DFT results

We ran hybrid DFT (HSE06) on rock-salt RbI (Fm$\bar{3}$m) and found that its mean atomic volume is 51.8 Å^3/atom. As measured, RbI (Fm-3m) has a volume of 49.21 Å³/atom (diffraction).
We ran G0W0 from r2SCAN on α-MoO3 (Pnma) (on the r2SCAN+rVV10 structure) and found that its computed energy band gap is 3.64 eV. When it is measured, the band gap is 3.0 eV (orthorhombic layered).
When xenotime YPO$_{4}$ is calculated with r2SCAN+D4, the ΔH$_{f}$ is -3.35 eV atom⁻¹.
We ran RPA on rock-salt NaCl (Fm$\bar{3}$m) (r²SCAN-relaxed geometry) and found that its ΔH$_{f}$ is -2.15 eV atom⁻¹. Measurements on it find a formation enthalpy of -411 kJ/mol (298 K, bomb calorimetry).
We ran B3LYP on Nb$_{2}$AlC MAX phase and found that its elastic constant C$_{33}$ is 294 GPa, its elastic constant C$_{44}$ is 135 GPa and its elastic constant C$_{66}$ is 110 GPa.
When orthorhombic MoI$_{2}$ (Cmce) is calculated with r2SCAN+D3, the ΔH$_{f}$ is -0.42 eV atom⁻¹. Experiment gives it a formation enthalpy of -105 kJ/mol.
When tetragonal CoF$_{2}$ (P4$_{2}$/mnm) is calculated with rVV10, the aggregate shear modulus is 32.7 GPa, the Young's modulus (isotropic average) is 89.3 GPa, the effective isotropic Poisson ratio is 0.366, the elastic constant C$_{11}$ is 124 GPa, the elastic constant C$_{12}$ is 104 GPa and the elastic constant C$_{13}$ is 90.9 GPa. As measured, it has a shear modulus of 39.2 GPa (single crystal, Voigt-Reuss-Hill average of measured single-crystal constants) and a Poisson's ratio of 0.347 (rutile, 298 K, Hill average from single-crystal elastic constants, ultrasonic pulse).
We ran r2SCANh on orthorhombic GdScS$_{3}$ (Pnma) (remark: in its own antiferromagnetic order) and found that its net spin moment is 0.00 Bohr magnetons per atom.
We ran r2SCAN+D3 on chalcostibite CuSbS$_{2}$ (Pnma) (remark: the highest of several in any direction) and found that its ω$_{LO}$(Γ) is 351 cm⁻¹.
We ran HSEsol on hexagonal Ti$_{3}$AlC$_{2}$ (P6$_{3}$/mmc) and found that its a-axis length is 3.037 Å and its unit cell dimension c is 18.418 Å. In experiments on it, a = 3.07, c = 18.57 Å (MAX phase).
When Nd3Ni13B2 (P6/mmm) is calculated with vdW-DF2, the ΔH$_{f}$ is -0.38 eV atom⁻¹.
When TmFeO3 (Pnma) is calculated with r2SCAN+rVV10, the a-axis length is 5.550 Å, the lattice parameter b is 7.511 Å and the unit cell dimension c is 5.172 Å. As measured, it has a = 5.576, b = 7.584, c = 5.251 Å (diffraction, on the paper's own axes).
We ran HSEsol on D023 HfAl$_{3}$ and found that its a-axis length is 3.959 Å and its unit cell dimension c is 17.039 Å. Experiment gives it a = 3.989, c = 17.156 Å (ZrAl3 type).
When hexagonal VCo$_{3}$ (P6$_{3}$/mmc) is calculated with BLYP, the a-axis length is 5.041 Å and the unit cell dimension c is 12.281 Å. When it is measured, a = 5.032, c = 12.27 Å (diffraction).
We ran DFT (r2SCAN) on monoclinic K$_{3}$GdF$_{6}$ (P2$_{1}$/c) and found that its a-axis length is 6.335 Å, its lattice parameter b is 6.612 Å, its unit cell dimension c is 10.871 Å and its interaxial angle β is 124.03 deg. Measurements on K3GdF6 (P21/c) find a = 6.376, b = 6.592 Å (single crystal, single-crystal X-ray diffraction, on the paper's own axes).
We ran r2SCAN0 on chalcopyrite-type ZnGeP$_{2}$ and found that its mean atomic volume is 19.8 Å^3/atom. Measurements on it find a volume of 20.05 Å³/atom (diffraction).
When delta-NaAsSe$_{2}$ is calculated with DFT-LDA, the ΔH$_{f}$ is -0.51 eV atom⁻¹.
When triclinic K$_{2}$Au$_{2}$SnS$_{4}$ (P$\bar{1}$) is calculated with hybrid DFT (HSE06) (remark: it relaxed far from the starting structure), the ΔH$_{f}$ is -0.78 eV atom⁻¹.
We ran optB86b-vdW on Ca4Al6WO16 (I-43m) and found that its ΔH$_{f}$ is -3.08 eV atom⁻¹.
We ran r2SCAN0 on monoclinic InNbO$_{4}$ (P2/c) and found that its mean atomic volume is 11.8 Å^3/atom. As measured, it has a volume of 11.96 Å³/atom (diffraction).
When NaNO2 (Imm2) is calculated with RPBE, Reuss's bound, as under hydrostatic pressure, the bulk modulus K is 18 GPa. When it is measured, the bulk modulus is 21.9 GPa (single crystal, X-ray diffraction in a diamond anvil cell).
When Heusler Pd2ZrAl (Fm-3m) is calculated with optB88-vdW, the a-axis length is 6.454 Å. Experimentally, it has a = 6.406 Å (polycrystal, powder XRD).
We ran vdW-DF3-opt2 on cubic SrF$_{2}$ (Fm$\bar{3}$m) and found that its mean atomic volume is 16.1 Å^3/atom. Experimentally, it has a volume of 15.54 Å³/atom (diffraction).
We ran rev-vdW-DF2 on CdI2-type MgI$_{2}$ (P$\bar{3}$m1) and found that its mean atomic volume is 34.3 Å^3/atom. In experiments on it, the volume is 34.18 Å³/atom (150 K, diffraction).